First-principles data

According to DFT (r2SCAN), hexagonal Pd2YZn [P63/mmc] has an atomic volume of 18 A^3/atom.
According to DFT (r2SCAN), triclinic BaCeO6SrZr [P-1] has an atomic volume of 15 A^3/atom.
At the DFT (r2SCAN) level, orthorhombic CaIrMg2 [Pnma] shows an atomic volume of 22 A^3/atom.
At the DFT (r2SCAN) level, orthorhombic CsF6NaTi [Pbcm] shows an atomic volume of 17 A^3/atom.
At the r²SCAN+rVV10 level, tetragonal AmBi2Cd [I4/mmm] shows an atomic volume of 28 A^3/atom.
According to r²SCAN+rVV10, monoclinic Rb3S3Sc [C2/m] has an atomic volume of 33 A^3/atom.
According to DFT (r2SCAN), Heusler AlPd2Sc [Fm-3m] has an atomic volume of 16 A^3/atom.
According to r²SCAN+rVV10, Tl3Ca2NpSe6 [C2/m] has an atomic volume of 29 A^3/atom.
According to DFT (r2SCAN), tetragonal InRu2Y5 [I4/mcm] has an atomic volume of 26 A^3/atom.
According to DFT (r2SCAN), orthorhombic Ag14PdPt [Amm2] has an atomic volume of 17 A^3/atom.
At the r²SCAN+rVV10 level, triclinic C12H8Cl2N2O5 [P-1] shows an atomic volume of 11 A^3/atom.
According to r²SCAN+rVV10, triclinic C8H3B2Br4MnO3 [P-1] has an atomic volume of 17 A^3/atom. As measured, C8H3B2Br4MnO3 (P-1) has a volume of 17.44 Å³/atom (173 K, diffraction).